DFT results

## CrAl₂B₂ in Imm2
DFT (r2SCAN) results
remark: doubtful: it includes the strain energy of another functional's geometry
E_f: 0.1 eV/atom

## Ge₄SnSiN₈ in R3m, (0001)-plane biaxial strain: +1%, cell clamped out of plane
DFT (PBEsol) results
mean nearest-neighbour (NN) spacing: 1.915 angstrom
min. Si–1NN distance: 1.820 angstrom
longest Si–neighbour distance in the first coordination sphere: 1.897 angstrom

## Ga2SeS in P63mc, -0.75% biaxial strain in the (0001) plane
PBE+D3(BJ) results
remark: doubtful
CBM effective mass: 0.44 m_0

## In₂PAs in P-4m2, biaxial ε∥ = +2.4%, (001) plane
revTPSS results
E_strain: 6.066 meV/atom
half-trace of the in-plane stress tensor (compression negative): 1.628 GPa

## VNi₃Te₈, two-dimensional (2D) nanosheet, biaxial in-plane strain ε = +1.5%
DFT (LDA) results
DOS within ~0.2 eV of EF: 0.728 states/eV per atom
spin polarization around the Fermi energy: 24.25 %
highest spin moment of any atom: 1.238 Bohr magnetons

## Mn₃Co₃GaPb in P4mm
SevenNet-l3i5 (machine-learned potential) results
elastic stiffness constant C44: 97.49 GPa

## Ni3Cu3Sn2 in Pm, at 9 GPa
revPBE results
volume per atom: 13 Å³ per atom

## TiSi2O6 in C222, -0.75% biaxial strain in the (100) plane
DFT (PBEsol) results
lattice constant a: 5.215 angstrom
b lattice parameter: 9.385 angstrom
cell parameter along the c axis: 5.798 angstrom
crystallographic density Dx: 2.341 g/cc
mean nearest-neighbour (NN) spacing: 1.648 angstrom
min. O–1NN distance: 1.626 angstrom

## WMoO₆ in P4/nmm, biaxial ε∥ = -1%, (001) plane
DFT (PBE) results
calculated bandgap energy: 0.2 eV

## BNT in R3
DFT (PBEsol) results
E_f: -2.5 eV/atom

## Heusler NbRu₂Al
DFT (r2SCAN) results
volume per atom: 15 Å³ per atom
experiment: volume 14.43 Å³/atom (diffraction)

## WTi₃Si₄ in Pm
PET-OMat-S (machine-learned potential) results
E_f: -0.6 eV/atom